Task: estimate the r2SCAN+rVV10 result for ZnN6 (space group P21/c, No. 14).
Answer: 3d orbital population per Zn atom (occupied states) 9.9, centre of gravity of the occupied Zn 3d states with respect to the top of the valence band -5.11 eV, 2p orbital population per N atom (occupied states) 3.3 and centre of gravity of the occupied N 2p states with respect to the top of the valence band -4.63 eV

Task: estimate the r2SCAN+U result for Mn3FeP6O24 (space group R3, No. 146).
Answer: mean Mn Bader volume 6.5 Å³, mean Fe Bader volume 6.7 Å³, mean P Bader volume 2.8 Å³ and mean O Bader volume 14.7 Å³

Task: estimate the r2SCAN meta-GGA result for Zr2HfNp3N6 (space group C2/m, No. 12).
Answer: Hf–N nearest-neighbor distance 2.26 Å, Zr–N nearest-neighbor distance 2.30 Å and Np–N nearest-neighbor distance 2.45 Å

Task: estimate the r2SCAN meta-GGA result for Ni9CaSi2 (space group I41/amd, No. 141).
Answer: 3d orbital population per Ni atom (occupied states) 8.9, occupied Ni 3d band center relative to the Fermi level -1.92 eV, 3p orbital population per Si atom (occupied states) 3.1 and occupied Si 3p band center relative to the Fermi level -4.75 eV

Task: estimate the r2SCAN meta-GGA result for Ba8Mg2Au (space group C2/m).
Answer: Ba 5d partial density of states at the Fermi level per eV per Ba atom 0.85 and Au 5d partial density of states at the Fermi level per eV per Au atom 0.043

Q: What does r2SCAN+rVV10 give for C12H10N2S2Sn (space group P-1, No. 2)?
A: The single-crystal elastic constant C45 is 1.0 GPa, the single-crystal elastic constant C46 is 2.5 GPa and the single-crystal elastic constant C56 is -1.3 GPa.

Q: What does r2SCAN+rVV10 give for Al3Te4 (space group R-3m, No. 166)?
A: The N(EF) is 0.19 per eV per atom.

Task: estimate the r2SCAN+rVV10 result for C18H20Cl6N2Si2 (space group P-1, No. 2).
Answer: single-crystal elastic constant C44 7.9 GPa, single-crystal elastic constant C55 9.2 GPa, single-crystal elastic constant C66 6.4 GPa, single-crystal elastic constant C14 -3.3 GPa, single-crystal elastic constant C15 1.2 GPa and single-crystal elastic constant C16 -0.3 GPa

Q: What does r2SCAN meta-GGA give for AuPr2P3 (space group Pnma, No. 62)?
A: The Pr 5d partial density of states at the Fermi level per eV per Pr atom is 0.090, the Au 5d partial density of states at the Fermi level per eV per Au atom is 0.042 and the P 3p partial density of states at the Fermi level per eV per P atom is 0.094.

Q: What does r2SCAN meta-GGA give for In6Pd4Sr (space group P-6m2, No. 187)?
A: The bare plasma frequency ωpl is 5.13 eV, the square root of the mean-square Fermi velocity is 7.91 ×10⁵ m/s, the ρλ is 15.8 ×10⁻¹⁶ Ω m², the minimum unscreened plasma frequency is 4.14 eV, the maximum plasma frequency is 6.69 eV and the ρλ product along the best axis is 10.2 ×10⁻¹⁶ Ω m².

Q: What does r2SCAN+rVV10 give for C19H15N2P (space group P-1, No. 2)?
A: The ΔHf is 0.0 eV atom⁻¹.

Q: What does r2SCAN meta-GGA give for GaAuPd4 (space group Cmmm, No. 65)?
A: The abs. cross section per particle volume (small sphere in water, 400–700 nm) is 20 μm²/μm³ and the abs. cross section per particle volume (small sphere in water, 700–1350 nm) is 4.4 μm²/μm³.

Task: estimate the r2SCAN meta-GGA result for GaRuNi6 (space group Fmmm, No. 69).
Answer: bare plasma frequency ωpl 3.93 eV, square root of the mean-square Fermi velocity 2.79 ×10⁵ m/s, ρλ 11.2 ×10⁻¹⁶ Ω m², minimum unscreened plasma frequency 3.52 eV, maximum plasma frequency 4.21 eV and ρλ product along the best axis 9.21 ×10⁻¹⁶ Ω m²

Task: estimate the r2SCAN meta-GGA result for PdRhRuTa (space group Pmmm, No. 47).
Answer: Ta 5d partial density of states at the Fermi level per eV per Ta atom 0.23, Ru 4d partial density of states at the Fermi level per eV per Ru atom 0.96, Rh 4d partial density of states at the Fermi level per eV per Rh atom 0.76 and Pd 4d partial density of states at the Fermi level per eV per Pd atom 0.35

Experimentally, CoS2 (Pa-3) has a saturation moment per atom of 0.28 μB (ground state).
Q: What does r2SCAN meta-GGA give for CoS2 (space group C2/m, No. 12)?
A: The net spin moment is 0.0 μB per atom.

Q: What does r2SCAN meta-GGA give for Sr3Ca2Rh2 (space group C2/m)?
A: The ΔHf is -0.2 eV atom⁻¹.

Task: estimate the r2SCAN meta-GGA result for ScZr4Ni5Sn5 (space group R3m).
Answer: main component Vzz of the EFG tensor at Sc -0.28 ×10²¹ V/m², Sc-site field-gradient asymmetry parameter 0.00, magnitude of CQ(Sc) 1.48 MHz and highest Sc NQR frequency 0.318 MHz

Q: What does r2SCAN+rVV10 give for C6H18SSi2 (space group C2/c)?
A: The single-crystal elastic constant C46 is -0.5 GPa.

Task: estimate the r2SCAN+U result for NpLa2NaO6 (space group P21/c, No. 14).
Answer: mean Na Bader volume 8.5 Å³, mean La Bader volume 19.5 Å³, mean Np Bader volume 15.0 Å³ and mean O Bader volume 15.8 Å³

Q: What does r2SCAN meta-GGA give for PaCaNaO4 (space group Imma, No. 74)?
A: The energy separation between the two highest valence bands is 0.14 eV.

Q: What does HSE06 hybrid DFT give for Fe2InI6Cl2 (space group P1)?
A: The calculated smallest direct gap is 1.45 eV and the calculated Eg (with SOC) is 1.13 eV.

Task: estimate the r2SCAN+rVV10 result for WTeSe (space group C2/m, No. 12).
Answer: mean W Bader volume 14.9 Å³, mean Te Bader volume 31.1 Å³ and mean Se Bader volume 25.8 Å³

Q: What does r2SCAN+U give for PuAuK2O6 (space group I4/mmm, No. 139)?
A: The net spin moment is 0.0 μB per atom.

Task: estimate the r2SCAN+rVV10 result for Cs2K3TlCl6 (space group C2/m).
Answer: main component Vzz of the EFG tensor at Cs -4.76 ×10²¹ V/m², Cs-site field-gradient asymmetry parameter 0.41, magnitude of CQ(Cs) 0.395 MHz, highest Cs NQR frequency 0.083 MHz, main component Vzz of the EFG tensor at Tl -3.06 ×10²¹ V/m² and Tl-site field-gradient asymmetry parameter 0.59

Q: What does r2SCAN meta-GGA give for TaPaTl2O8 (space group Cmmm, No. 65)?
A: The main component Vzz of the EFG tensor at Tl is 17.0 ×10²¹ V/m², the Tl-site field-gradient asymmetry parameter is 0.71, the main component Vzz of the EFG tensor at Pa is 66.5 ×10²¹ V/m², the Pa-site field-gradient asymmetry parameter is 0.53, the main component Vzz of the EFG tensor at Ta is 14.2 ×10²¹ V/m² and the Ta-site field-gradient asymmetry parameter is 0.33.

Task: estimate the r2SCAN meta-GGA result for KVO6HP (space group Pbca, No. 61).
Answer: B/G 1.95, longitudinal wave speed cL 4.35 km/s, shear sound velocity 2.40 km/s, mean sound velocity vm 2.67 km/s, TD 338 K and κL,min 0.92 W m⁻¹ K⁻¹

Q: What does r2SCAN meta-GGA give for Ag5Ca6Sb (space group Immm, No. 71)?
A: The maximum ρλ over the transport axes is 33.1 ×10⁻¹⁶ Ω m².

In experiments on PbTl2GeS4 (P21/c), the volume is 26.58 Å³/atom (diffraction).
Q: What does r2SCAN+rVV10 give for PbTl2GeS4 (space group P21/c, No. 14)?
A: The volume per atom is 26 A^3/atom.

Q: What does r2SCAN meta-GGA give for Rh5RuZr6 (space group Cmmm, No. 65)?
A: The Im ε_inter at ħω = 3 eV is 13 and the Im ε_inter at ħω = 5 eV is 13.

Q: What does r2SCAN meta-GGA give for Ba2Ni5Si4 (space group C2/m)?
A: The 5p orbital population per Ba atom (occupied states) is 6.0, the occupied Ba 5p band center relative to the Fermi level is -13.67 eV, the 3d orbital population per Ni atom (occupied states) is 8.9, the occupied Ni 3d band center relative to the Fermi level is -2.30 eV, the 3p orbital population per Si atom (occupied states) is 3.3 and the occupied Si 3p band center relative to the Fermi level is -3.24 eV.

Task: estimate the r2SCAN meta-GGA result for Li2HgHF6 (space group C2/m, No. 12).
Answer: calculated smallest direct gap 0.99 eV and calculated Eg (with SOC) 0.92 eV

Task: estimate the r2SCAN+U result for FeTiP2O8 (space group P1, No. 1).
Answer: single-crystal elastic constant C11 183 GPa, single-crystal elastic constant C12 110 GPa, single-crystal elastic constant C13 108 GPa, single-crystal elastic constant C22 192 GPa, single-crystal elastic constant C23 99.0 GPa and single-crystal elastic constant C33 207 GPa